Simulation summary

Q: What does MACE-MPA-0 (machine-learned potential) give for Fe1 Ru1 (P4/nmm, tetragonal) ((001) plane strained biaxially by +3%)?
A: The volume is 13 Å³ per atom.

Task: estimate the MACE-MPA-0+D3(BJ) (machine-learned potential) result for Al2 As1 P1 (Cm, monoclinic).
Answer: volume 21 Å³ per atom

Task: estimate the MACE-MPA-0 (machine-learned potential) result for Al1 Co6 Ge3 Si3 (P-6m2, hexagonal) (at 3 gigapascals).
Answer: volume 12 Å³ per atom

Task: estimate the PET-OMat-S (machine-learned potential) result for Cu1 Li1 Sb6 Zr4 (I-42m, tetragonal) (uniaxial strain ∥ [110]: -1%).
Answer: volume 23 Å³ per atom

Task: estimate the DFT-PBEsol result for C1 N1 Zr2 (P-3m1, trigonal).
Answer: volume 12 Å³ per atom

Task: estimate the DFT-PBEsol result for Cd2Sb2O7 (Fd-3m).
Answer: volume 13 Å³ per atom

Task: estimate the DFT-PBE result for Fe1 Ge4 Tb2 (Cmcm, orthorhombic).
Answer: volume 20 Å³ per atom

Q: What does EAM (force field) give for WPt (Pmma)?
A: The volume is 17 Å³ per atom.

Task: estimate the DFT-PBEsol result for Co2 Fe2 Pd1 (R3m, rhombohedral).
Answer: volume 12 Å³ per atom

As measured, Ru (P63/mmc) has a volume of 13.57 Å³/atom (diffraction).
Q: What does DFT-PBE give for Ru (Im-3m, cubic)?
A: The volume is 14 Å³ per atom.

Q: What does Tersoff (force field) give for Si3C (R3m) (-1.5% uniaxial strain along [1-100])?
A: The volume is 14 Å³ per atom.

Q: What does PET-MAD-S 1.6 (machine-learned potential) give for Au1 F6 Ga1 Rb2 (Fm-3m, cubic)?
A: The volume is 17 Å³ per atom.

Task: estimate the PW91 result for Nb2Ta3Ru3 (R-3m) (at 12 GPa).
Answer: volume 16 Å³ per atom

Q: What does DFT-r2SCAN give for Hf2 Mo3 N6 W1 (P3m1, trigonal) ((0001) plane strained biaxially by -1.5%)?
A: The volume is 10 Å³ per atom.

Task: estimate the DFT-PBE result for Cd3 S1 Se1 Te1 (Cc, monoclinic).
Answer: volume 30 Å³ per atom

When TaN (P-6m2) is measured, the volume is 10.78 Å³/atom (diffraction).
Q: What does DFT-PBE give for θ-TaN?
A: The volume is 11 Å³ per atom.

Task: estimate the DFT-PBEsol result for C3 Hf2 N1 Zr2 (R-3m, rhombohedral) ((0001) plane strained biaxially by +0.5%).
Answer: volume 12 Å³ per atom

Q: What does MACE-MPA-0+D3(BJ) (machine-learned potential) give for half-Heusler LuNiBi ((001) plane strained biaxially by -1.5%)?
A: The volume is 21 Å³ per atom.

Task: estimate the MACE-MPA-0 (machine-learned potential) result for Bi2 Ga1 In1 O6 (P-3m1, trigonal).
Answer: volume 15 Å³ per atom

Task: estimate the PET-OMat-S (machine-learned potential) result for Ga6 K1 Na3 (I4mm, tetragonal) (at 1.5 gigapascals).
Answer: volume 24 Å³ per atom

Task: estimate the rev-vdW-DF2 result for Cl2 Mn1 (C2/m, monoclinic) ((001) plane strained biaxially by -2%).
Answer: volume 22 Å³ per atom

Task: estimate the DFT-PBEsol result for As1 B2 Sb1 (R3m, rhombohedral) (uniaxial strain ∥ [0001]: +2%).
Answer: volume 16 Å³ per atom

Q: What does PET-MAD-S 1.6 (machine-learned potential) give for In4AlBN6 (P3m1)?
A: The volume is 13 Å³ per atom.

Q: What does MACE-MPA-0 (machine-learned potential) give for Bi1 Ge2 Sb3 Te8 (Cm, monoclinic) (at 1 gigapascals)?
A: The volume is 30 Å³ per atom.